Computed values

compound	symmetry	system	method	remark	result	experiment
VNa$_{3}$H$_{6}$	R$\bar{3}$	-	PBEsol+SOC	-	near-Fermi-level density of states (DOS, window half-width ≈ 0.2 eV) 0.705 states/eV per atom; highest spin magnetic moment among all atomic sites 1.740 Bohr magnetons; maximum absolute local orbital moment 0.081 Bohr magnetons	-
AlGa$_{2}$BP$_{4}$	P3m1	-	WC	-	calculated bandgap 0.6 eV	-
Cu$_{2}$Mg$_{2}$Ca$_{3}$As$_{4}$	P$\bar{3}$m1	-	HSE06 hybrid DFT	-	calculated E$_{g}$^dir 1.415 eV	-
Zn$_{2}$ZrTi	P4/mmm	lattice fixed to that of ScZrZn$_{2}$	HSE06 hybrid DFT	-	calculated bandgap 0.0 eV	-
InCa$_{2}$SbO$_{6}$	C2/m	ε$_{biax}$ = -1.6% in the (100) plane	optPBE-vdW	-	volume 13 Å3/atom	-
Cu$_{2}$Sc$_{2}$Ba$_{3}$O$_{5}$S$_{2}$	I4/mmm	-	DFT (PBEsol)	-	single-crystal elastic constant C13 64.64 GPa; single-crystal elastic constant C33 106.4 GPa; single-crystal elastic constant C44 54.41 GPa; isotropic Poisson ratio (VRH) 0.279; longitudinal sound speed in the polycrystalline material 5.332 km s⁻¹; transverse elastic wave velocity in the polycrystal 2.951 km s⁻¹	-
LaTiC	Pmmn	-	DFT (PBEsol)	-	formation energy per atom -0.4 eV/atom	-
Sr2Li2HfSe5	C2/m	-1.5% biaxial strain in the (001) plane, other dimensions held	HSE06 hybrid DFT	-	calculated E$_{g}$^dir 1.814 eV; energy difference ΔE with respect to the unstrained lattice 4.095 meV per atom; average in-plane stress (tensile positive) -1.848 GPa	-
ZnMg$_{5}$O$_{6}$	P$\bar{4}$m2	-	HSE06 hybrid DFT	-	volume 14 Å3/atom	-
AlBAsSb	R3m	under an applied pressure of 4 GPa	HSE06 hybrid DFT	-	calculated bandgap 0.0 eV	-
Ti$_{4}$PSb$_{3}$	Cmmm	-	r2SCAN meta-GGA	without LO-TO splitting	maximum zone-center phonon frequency (no LO-TO splitting) 433 1/cm	-
SnCuY$_{3}$S$_{7}$	P6$_{3}$	ε$_{biax}$ = +3% in the (0001) plane	PET-MAD-S 1.6+D3(BJ) (machine-learned potential)	-	volume 21 Å3/atom	-
GeSi$_{3}$	I$\bar{4}$2d	-	MACE-MPA-0 (machine-learned potential)	without LO-TO splitting	maximum zone-center phonon frequency (no LO-TO splitting) 400 1/cm	Si0.75Ge0.25 (diamond-type random alloy, Fd-3m): highest zone-centre phonon = 502 cm⁻¹ (film, 300 K, Raman scattering)
Hg$_{4}$Mg$_{2}$STe$_{5}$	P3m1	-	PET-OMAD-S (machine-learned potential)	-	single-crystal elastic constant C44 9.30 GPa; isotropic Poisson ratio (VRH) 0.375; longitudinal sound speed in the polycrystalline material 2.901 km s⁻¹; transverse elastic wave velocity in the polycrystal 1.298 km s⁻¹; elastic Debye temperature θ$_{D}$ 136.6 K	-
WV$_{2}$	C2/m	-	DFT (PBEsol)	-	near-Fermi-level density of states (DOS, window half-width ≈ 0.4 eV) 1.131 states/eV per atom; max. Γ phonon freq. (computed cell) 311.0 1/cm	-
Zr$_{4}$CN$_{3}$	I4/mmm	-	DFT (PBEsol)	-	formation energy per atom -1.7 eV/atom	-
NiPdMg$_{2}$	P4/mmm	-	DFT-LDA	-	near-Fermi-level density of states (DOS, window half-width ≈ 0.2 eV) 0.316 states/eV per atom	-
PtCu	P4/mmm	-	r2SCAN meta-GGA	without LO-TO splitting	maximum zone-center phonon frequency (no LO-TO splitting) 231 1/cm	-
Ar	Pm$\bar{3}$n	under an applied pressure of 6 GPa	vdW-DF2	-	calculated bandgap 8.6 eV	Ar (solid, Fm-3m) at ambient pressure: band gap = 14.16 eV
AlMnCr	I4mm	-	r2SCAN meta-GGA	-	unit-cell edge length a 2.843 Å; lattice constant c 8.739 Å; density ρ 6.296 g/cc; average distance from each atom to its closest neighbor 2.408 Å	-
Sr$_{2}$Sb$_{2}$O$_{5}$	C2/m	-	r2SCAN meta-GGA	-	formation energy per atom -2.0 eV/atom	-
rhombohedral Al$_{4}$C$_{3}$	-	-	WC	-	calculated E$_{g}$^dir 1.974 eV	-
Sr2N2H	C2/c	-	HSE06 hybrid DFT	-	Voigt–Reuss–Hill shear modulus 20.93 GPa; Hill-averaged Young's modulus 53.57 GPa; isotropic Poisson ratio (VRH) 0.280; longitudinal sound speed in the polycrystalline material 4.248 km s⁻¹; transverse elastic wave velocity in the polycrystal 2.350 km s⁻¹; elastic Debye temperature θ$_{D}$ 298.0 K	-
MoAs2	Fd-3m	-	r2SCAN meta-GGA	-	density ρ 2.618 g/cc; average distance from each atom to its closest neighbor 2.330 Å; unit-cell edge length a 10.76 Å; mean distance d$_{avg}$ of the 2 nearest atoms from the As site 2.330 Å	-
Hg4SeTe3	Pm	on the lattice of Cd4SeTe3	DFT (PBEsol)	without LO-TO splitting	maximum zone-center phonon frequency (no LO-TO splitting) 166 1/cm	-
SrSiF$_{6}$	Fm$\bar{3}$m	-	r2SCAN meta-GGA	-	min. optical phonon freq. at Γ (imag. as negative) -29.30 1/cm; average high-frequency dielectric constant 1.740; zero-frequency electronic refractive index (directional average) 1.319; optical anisotropy Δn (n$_{e}$ − n$_{o}$) 0.000	-
ZnCuPt$_{2}$	P4/mmm	-	OFR2	-	volume 14 Å3/atom	-
Pb$_{7}$MgSSe$_{7}$	P3m1	-	M05-2X	doubtful: the cells may differ in a second way, such as a distortion that only some of them made, so their differences needn't come from the stated change	calculated bandgap 3.9 eV	-
SnGeO$_{4}$	I$\bar{4}$m2	-	r2SCANh	-	calculated bandgap 2.9 eV	-
MoPt2-type Pt$_{2}$W	-	-	r2SCAN meta-GGA	-	min. optical phonon freq. at Γ (imag. as negative) 109.7 1/cm	-
TeAsI	P3m1	-	DFT-LDA	-	orientationally averaged effective hole mass (harmonic average) 0.389 mₑ; Voigt–Reuss–Hill shear modulus 17.79 GPa; Hill-averaged Young's modulus 44.30 GPa; single-crystal elastic constant C11 75.44 GPa; single-crystal elastic constant C12 19.95 GPa	-
AlTi$_{2}$C	R$\bar{3}$m	ε$_{biax}$ = -1.5% in the (11$\bar{2}$0) plane	AM05	-	volume 13 Å3/atom	-